At the r2SCAN level, HgCoSe2 in I-42d shows a volume per atom of 24.8 Å³/atom.
At the PBE level, YSc3O6 in P63/m shows a volume per atom of 13.1 Å³/atom.
At the r2SCAN level, TiMo2B6 in R-3m shows a volume per atom of 8.9 Å³/atom.
At the r²SCAN+rVV10 level, CsCuSe in Cmce shows a volume per atom of 29.3 Å³/atom.
At the r2SCAN level, AgIrF7 in C2/m shows a volume per atom of 18.4 Å³/atom. Experimentally, AgIrF7 (Pnma) has a volume of 15.35 Å³/atom (diffraction).
At the PBE level, ZnAuF3 in Pm-3m shows a volume per atom of 13.6 Å³/atom.
According to r²SCAN+U, Co4F15 in P2/m has a volume per atom of 16.4 Å³/atom.
According to r2SCAN, RbClO4 in C2/m has a volume per atom of 16.2 Å³/atom. When RbClO4 (Pnma) is measured, the volume is 16.82 Å³/atom (diffraction).